When rutile WO2 (P42/mnm) is calculated with GGA-PBE, the volume is 11.3 Å^3/atom. Experiment gives WO2 (P21/c) a volume of 11.09 Å³/atom (diffraction). When CoMnP2O7 (C2) is calculated with PBE+U, the ΔHf is -2.42 eV per atom. When Ca3Ru2S7 (calcium ruthenium sulfide) (C2/m) (at 1 gigapascals) is calculated with GGA-PBEsol, the DOS near EF (about ±0.4 eV) is 0.440 states/eV per atom. We ran WC on Ga2AsSb (P3m1) and found that its volume is 26.2 Å^3/atom.